{"formula": "calcium lutetium tantalum oxide Ca2LuTaO6", "sg": "Pc", "xc": "DFT (r2SCAN)", "formation energy [eV/atom]": -3.45}
{"formula": "rubidium erbium sulfide RbErS2", "sg": "R-3m", "xc": "DFT (r2SCAN)", "formation energy [eV/atom]": -2.16}
{"formula": "Ti3PtAu2BN2", "sg": "P-3m1", "xc": "DFT (r2SCAN)", "formation energy [eV/atom]": -1.16}
{"formula": "Ta3WNS", "sg": "P4mm", "xc": "r2SCAN+rVV10", "formation energy [eV/atom]": -0.68}
{"formula": "bismuth iridium selenide BiIrSe", "sg": "Pbca", "xc": "r2SCAN+rVV10", "formation energy [eV/atom]": -0.32}
{"formula": "manganese germanide Mn3Ge5", "sg": "P-4n2", "xc": "DFT (r2SCAN)", "formation energy [eV/atom]": 0.04}
{"formula": "Tl2Sr2TiNb2O10", "sg": "Ccc2", "xc": "DFT (r2SCAN)", "formation energy [eV/atom]": -2.81}
{"formula": "Li10Ca4CdSi5S20", "sg": "I222", "xc": "r2SCAN+rVV10", "formation energy [eV/atom]": -1.43}
{"formula": "Co2IrPt2 intermetallic", "sg": "R-3m", "xc": "DFT (r2SCAN)", "formation energy [eV/atom]": -0.04}
{"formula": "magnesium gallium nitride Mg3GaN", "sg": "Pm-3m", "xc": "r2SCAN+rVV10", "formation energy [eV/atom]": -0.47}
{"formula": "H2TeO4", "sg": "P21/c", "xc": "r2SCAN+D4", "formation energy [eV/atom]": -1.03}
{"formula": "Mg3Se2S", "sg": "Cmc21", "xc": "r2SCAN+rVV10", "formation energy [eV/atom]": -1.52}
{"formula": "Ag3Mg6ZnAl2Te12", "sg": "I-42m", "xc": "DFT (r2SCAN)", "formation energy [eV/atom]": -0.69}
{"formula": "palladium hafnium telluride PdHf2Te4", "sg": "P-3m1", "xc": "r2SCAN+rVV10", "formation energy [eV/atom]": -0.80}
{"formula": "Na8Al6Si6O24S", "sg": "P23", "xc": "DFT (r2SCAN)", "formation energy [eV/atom]": -2.86}
{"formula": "La4RhTe3", "sg": "P2/c", "xc": "r2SCAN+rVV10", "formation energy [eV/atom]": -1.54}
{"formula": "platinum diarsenide (PtAs2)", "sg": "Pbca", "xc": "r2SCAN+rVV10", "formation energy [eV/atom]": -0.57, "experimental value": "PtAs2 (Pa-3): formation enthalpy -175.7 kJ/mol, or -0.6071 eV/atom (powder, 298 K, torsion effusion decomposition pressures)"}
{"formula": "calcium gadolinium lutetium oxide CaGdLuO4", "sg": "Imma", "xc": "DFT (r2SCAN)", "formation energy [eV/atom]": -3.56}
{"formula": "Ba5Co5O13F", "sg": "Cc", "xc": "r2SCAN+U", "formation energy [eV/atom]": -2.10}
{"formula": "Hf2Hg", "sg": "I4/mmm", "xc": "DFT (r2SCAN)", "formation energy [eV/atom]": -0.17}
{"formula": "Na3IrAu2Sn3 intermetallic", "sg": "P-62m", "xc": "DFT (r2SCAN)", "formation energy [eV/atom]": -0.36}
{"formula": "silver zirconium oxide AgZrO3", "sg": "P-1", "xc": "DFT (r2SCAN)", "formation energy [eV/atom]": -2.15}
{"formula": "Mn3FeCo4Sb2", "sg": "I4/mmm", "xc": "DFT (r2SCAN)", "formation energy [eV/atom]": -0.18}
{"formula": "strontium orthotellurate (Sr3TeO6)", "sg": "R-3", "xc": "DFT (r2SCAN)", "formation energy [eV/atom]": -2.54}
{"formula": "Ti6NiPd intermetallic", "sg": "Pm-3", "xc": "DFT-PBEsol", "formation energy [eV/atom]": -0.28}
{"formula": "Cs10Ag5MnTa4Te20", "sg": "Fdd2", "xc": "r2SCAN+rVV10", "formation energy [eV/atom]": -0.75}
{"formula": "cubic perovskite SrVO3", "xc": "r2SCAN+rVV10", "formation energy [eV/atom]": -3.11}
{"formula": "barium cobalt oxide Ba2Co2O5", "sg": "Imma", "xc": "r2SCAN+U", "formation energy [eV/atom]": -2.02}
{"formula": "Gd2Pt intermetallic", "sg": "Pnma", "xc": "DFT (r2SCAN)", "formation energy [eV/atom]": -0.92}
{"formula": "thallium silver cadmium sulfide TlAgCd2S4", "sg": "P2221", "xc": "r2SCAN+rVV10", "formation energy [eV/atom]": -0.49}
{"formula": "calcium zirconium oxide Ca2Zr3O8", "sg": "P-1", "xc": "hybrid DFT (HSE06)", "formation energy [eV/atom]": -3.43}
{"formula": "HfTi2Mo3C6", "sg": "P6322", "xc": "DFT (r2SCAN)", "formation energy [eV/atom]": -0.62}